Simulation summary

Pb2SnNb3O9 (P-3m1), +0.8% biaxial strain in the (0001) plane; PET-OMAD-S (machine-learned potential); average volume per atom 13.2 Å³ per atom
AlN (F-43m), +1.6% uniaxial strain along [111]; PBE; average volume per atom 10.8 Å³ per atom [measured: unstrained AlN (P63mc): volume 10.43 Å³/atom (diffraction)]
HfTiO4 (Pmn21), +1.5% biaxial strain in the (001) plane; PBEsol; average volume per atom 18.6 Å³ per atom
NiO (nickel monoxide) (P4/nmm); rVV10; average volume per atom 10.8 Å³ per atom [measured: NiO (Fm-3m): volume 9.08 Å³/atom (diffraction)]
WMoS2Se2 (Cm), under uniaxial strain of +2.4% in the [001] direction; GFN1-xTB (tight binding); average volume per atom 18.4 Å³ per atom
ScAlO3 (scandium aluminate) (R3c); MACE-MPA-0 (machine-learned potential); average volume per atom 10.0 Å³ per atom [measured: ScAlO3 (Pnma): volume 9.30 Å³/atom (283 K, diffraction)]
Pb3Se2Te (P-3m1), under biaxial strain of +1.5% in the (0001) plane; MACE-MPA-0 (machine-learned potential); average volume per atom 32.3 Å³ per atom
InAs (indium(III) arsenide) (P4/mmm); PBE+D3; average volume per atom 23.9 Å³ per atom [measured: InAs (F-43m): volume 27.79 Å³/atom (diffraction)]
BaPbZr2O6 (barium lead zirconium oxide) (P4/mmm); MACE-MPA-0 (machine-learned potential); average volume per atom 15.2 Å³ per atom
Al4AsP3 (P-43m); MACE-MPA-0+D3(BJ) (machine-learned potential); average volume per atom 20.7 Å³ per atom
FeCoB2 (iron cobalt boride) (I-4m2); PET-OMat-S (machine-learned potential); average volume per atom 7.9 Å³ per atom
rock-salt ScN (Fm-3m), +2.4% biaxial strain in the (001) plane; PBE; average volume per atom 11.8 Å³ per atom [measured: unstrained ScN (Fm-3m): volume 11.39 Å³/atom (diffraction)]
Pb3SnC2 (lead tin carbide) (P-3m1); r²SCAN; average volume per atom 25.2 Å³ per atom
CrTiWN3 (chromium titanium tungsten nitride) (P3m1); PBE (remark: doubtful); average volume per atom 9.4 Å³ per atom
intermetallic IrPd2Au3 (C2/m), under biaxial strain of -1.6% in the (100) plane; BLYP; average volume per atom 17.6 Å³ per atom
MnFeP (manganese iron phosphide) (P4/nmm); PET-OMat-S (machine-learned potential); average volume per atom 11.5 Å³ per atom